Computed values

* orthorhombic Pd3Rh in Pmmm: DFT-r2SCAN (remark: doubtful) atomic volume 14.8 A^3/atom
* orthorhombic GaMn4Sr2Si3 in Amm2: DFT-HSE06 net spin moment 1.45 μB per atom
* tetragonal Ni4PdCo2 in I4mm: DFT-HSE06 (remark: doubtful: it includes the strain energy of another functional's geometry) heat of formation -0.07 eV per atom
* CsRbO8BrCl in R3m: vdW-DF calculated VBM–CBM gap 2.64 eV
* hexagonal Ni6HfGe6 in P6/mmm: MACE-MPA-0 (machine-learned potential) incompressibility 150 GPa
* Zr3Se in Cmcm, +4.5% uniaxial strain along [010]: DFT-HSE06 atomic volume 21.0 A^3/atom
* hedenbergite (FeCaSi2O6), without spin polarization: DFT-r2SCAN atomic volume 10.7 A^3/atom; vs experimental value: FeCaSi2O6 (C2/c): volume = 11.27 Å³/atom (297 K, diffraction)
* FeRuAg2O8 in I-4: DFT-PBEsol net spin moment 0.12 μB per atom
* monoclinic Nb2Ca2O7 in P21: r²SCAN+D3(BJ)-ATM heat of formation -3.23 eV per atom; vs experimental value: formation enthalpy = -3346 kJ/mol (298.15 K)
* tetragonal SnPb2SiSb4 in I-4, under an applied pressure of 4.5 GPa: optB88-vdW atomic volume 27.6 A^3/atom
* orthorhombic Cu2GeS2Te in Imm2: WC incompressibility 73 GPa
* rhombohedral Hf2SrBaO6 in R3m: BEEF-vdW (remark: doubtful) m_e* 0.51 m_e